* Ti$_5$Nb$_2$Mo$_5$ (C2/m, #12): r²SCAN, from the Fermi surface ⟨ω$_p$⟩ 3.78 eV
* YPt$_2$Sn (10$\bar{1}$2) surface (P6$_3$/mmc, #194): r²SCAN E$_{surf}$ 1.3 J/m^2
* ZrNb$_2$C$_3$ (Immm, #71): r²SCAN formation enthalpy -0.8 eV/atom
* InWO4 (P2/c): r²SCAN calculated band-gap energy 0.0 eV
* Mg$_3$Hg$_{12}$TiS$_{16}$ (001) surface (I$\bar{4}$3m, #217): r²SCAN+rVV10 E$_{surf}$ 0.4 J/m^2
* Ni$_8$Sn$_7$Ge(BO$_3$)$_{16}$ (R$\bar{3}$, #148): r²SCAN+U shear modulus 94 GPa, elastic modulus (E) 239 GPa
* Co$_2$TaTe$_2$ (Pbam, #55): r²SCAN+rVV10 maximum local magnetic moment 1.11 μB, μ$_{0M}$ 0.00 T, absolute DOS spin polarization at E$_F$ 0.00 %, energy of the lowest non-ferromagnetic order relative to the ferromagnetic state -19 meV per magnetic atom
* Li6ZnPb (R-3m): r²SCAN+rVV10 magnetization M 0.0 μB/atom
* Ti2Ge (Pnma), (201) surface: r²SCAN workfunction 3.8 eV
* orthorhombic SrZrO$_3$ (Pnma, #62): DD-RSH-CAM with spin-orbit coupling calculated DD-RSH-CAM minimum direct gap minus fundamental gap 0.05 eV
* Sr$_3$CaMg$_8$(PO$_4$)$_8$ (01$\bar{1}$1) surface (P$\bar{3}$, #147): r²SCAN E$_{surf}$ 0.8 J/m^2
* K10O3I4 (I4/mmm): HSE06 calculated smallest valence-to-conduction band separation at the same k-point 2.36 eV, calculated SOC-corrected band gap 2.35 eV
* Tb$_4$P$_3$ (R$\bar{3}$m, #166): r²SCAN+D4 bulk elastic modulus 69 GPa
* La$_2$AlSb$_4$ (P$\bar{4}$m2, #115): r²SCAN+rVV10 mean linear thermal expansion coefficient at 300 K within the full quasi-harmonic approximation (r2SCAN) 11.2 10⁻⁶/K, proportion of the positive part of the thermal expansion coefficient α at 300 K cancelled by phonons with Grüneisen parameter γ < 0, from the r2SCAN functional 2 %
* natisite-type Li$_2$VSiO$_5$: HSE06 calculated band-gap energy 4.0 eV
* SrLa$_3$MgAlO$_8$ (Amm2, #38): r²SCAN shear modulus 90 GPa, elastic modulus (E) 225 GPa
* LiNi$_6$Ga$_6$ (0001) surface (P6/mmm, #191), without spin polarization: r²SCAN E$_{surf}$ 1.4 J/m^2
* LaTaO4 (P4/nbm): HSE06 N$_v$*K* (electrons, HSE06) 1, HSE06 electron effective mass along the lightest direction 1.18 m0, maximum eigenvalue of the electron effective mass tensor at the HSE06 level 2.27 m0, smallest HSE06 direct gap between the first and second conduction bands near the band edge 0.16 eV, assured electron complexity factor (HSE06) 1, assured electron DOS mass m$_{de}$ calculated with the HSE06 hybrid functional 1.40 m0
* wurtz-stannite AgCd$_2$GaS$_4$: HSE06 calculated smallest valence-to-conduction band separation at the same k-point 2.25 eV, calculated SOC-corrected band gap 2.25 eV [lab value: band gap = 2.28 eV (single crystal, 297 K, optical absorption edge), optical gap = 2.15 eV (orthorhombic, 300 K)]
* Zn$_{18}$NiW$_{17}$N$_{36}$ (P3m1, #156): HSE06 calculated band-gap energy 0.7 eV
* Fe$_6$AlGe (P4/mmm, #123): r²SCAN maximum local magnetic moment 2.70 μB, μ$_{0M}$ 1.80 T, absolute DOS spin polarization at E$_F$ 34 %, energy of the lowest non-ferromagnetic order relative to the ferromagnetic state 138 meV per magnetic atom
* β-MoB: r²SCAN mean linear thermal expansion coefficient at 300 K within the full quasi-harmonic approximation (r2SCAN) 5.7 10⁻⁶/K, proportion of the positive part of the thermal expansion coefficient α at 300 K cancelled by phonons with Grüneisen parameter γ < 0, from the r2SCAN functional 0.00 %
* VO2(B) (C2/m): r²SCAN+U+rVV10 magnetization M 0.3 μB/atom
* YMgIn (P$\bar{6}$2m, #189): r²SCAN, from the Fermi surface ⟨ω$_p$⟩ 1.70 eV
* Y4SbS2 (Cmcm): r²SCAN+rVV10 shear modulus 42 GPa, elastic modulus (E) 109 GPa
* Zr$_8$N$_7$ (C2/m, #12): r²SCAN shear modulus 134 GPa, elastic modulus (E) 338 GPa
* HfZrN (Pmn21), (102) surface: r²SCAN E$_{surf}$ 2.5 J/m^2
* marcasite-type OsSb$_2$, neutral Sb vacancy: r²SCAN+rVV10 formation energy of a vacancy of the most electronegative species 4.27 eV, change in total supercell magnetisation on introducing a vacancy 0.98 μB
* LiNd$_5$S$_8$ (I$\bar{4}$, #82): the study of doping limits (r²SCAN, against HSE06's band edges) E$_C$ − E$_F$ at the n-type doping limit -0.12 eV, p-type Fermi-level pinning energy above the valence-band maximum 1.39 eV
* CoNiSi4 (R-3m): r²SCAN atomic volume 13 A^3/atom
* VZn8Si7Sb16 (I-4), no spin: HSEsol atomic volume 27 A^3/atom
* Mg$_4$ZnO$_5$ (I4/m, #87): HSE06 calculated smallest valence-to-conduction band separation at the same k-point 5.72 eV